rocksalt SrSe | rVV10 | B0: 44 GPa; vs experiment: bulk modulus = 43 GPa (rock-salt)
rocksalt KBr | r2SCAN+rVV10 | electronic dielectric constant: 2.49; vs experiment: electronic permittivity = 2.33 (NaCl type)
defect chalcopyrite ZnGa2S4 in I-4 | revPBE+D3 | V/N: 20.1 Å³ per atom
geversite (PtSb2) | r2SCAN+rVV10 | cohesive energy: 4.43 eV per atom
YCsTe3O8 in R-3 | B3LYP | V/N: 18.4 Å³ per atom; vs experiment: volume = 17.48 Å³/atom (298 K, diffraction)
BaNaP3O9 in P212121 | DFT (r2SCAN) | V/N: 14.1 Å³ per atom; vs experiment: volume = 14.02 Å³/atom (diffraction)
MoI2 in Cmce | optB88-vdW | V/N: 35.4 Å³ per atom; vs experiment: volume = 34.64 Å³/atom (diffraction)
wolframite-type WMgO4 in P2/c | vdW-DF2 | V/N: 11.7 Å³ per atom; vs experiment: volume = 11.00 Å³/atom (diffraction)
Cs2In2(Te4O10)(TeO3)2 in P-1, on the r2SCAN structure | HSE06 with spin-orbit coupling | calculated energy band gap: 4.34 eV
Rb2ZrF6 in P-3m1 | revPBE+D3 (remark: the highest of several in any direction) | νLO(Γ): 552 1/cm
Ruddlesden-Popper TiSr2O4 in I4/mmm | HSEsol (remark: of the electrons alone, at long wavelengths) | optical refractive index: 2.06 | birefringence magnitude: 0.0289
β-Ag2Te in P21/c | HSE06, corrected for spin-orbit coupling | calculated energy band gap: 0.00 eV; vs experiment: band gap = 0.06 eV (bulk)
Heusler SnMnCo2 | rVV10 | lattice parameter a: 6.014 Å; vs experiment: a = 6.003 Å (Cu2MnAl type)
CdCu2SiS4 in Pmn21, structure from r2SCAN relaxation | r2SCANh | calculated energy band gap: 2.16 eV; vs experiment: band gap = 2.45 eV (orthorhombic)
SbAs in R3m | LAK (remark: it relaxed far from the starting structure) | E_form: 0.01 eV per atom
NaClO3 in P213 | optB86b-vdW | B0: 30 GPa; vs experiment: bulk modulus = 25.89 GPa (cubic, 298 K, adiabatic, from single-crystal constants, resonance)